CdI2-type FeBr2 (P-3m1), spins parallel by rVV10 => magnetic moment per atom 1.3 μB/atom; vs lab value: FeBr2 (P-3m1): saturation moment per atom 1.416 μB (in a saturating field, 4.2 K, magnetization above the metamagnetic transition at 3.15 T)
Fe$_5$CoSi$_2$ (P$\bar{4}$m2) by r²SCAN => magnetic moment per atom 1.5 μB/atom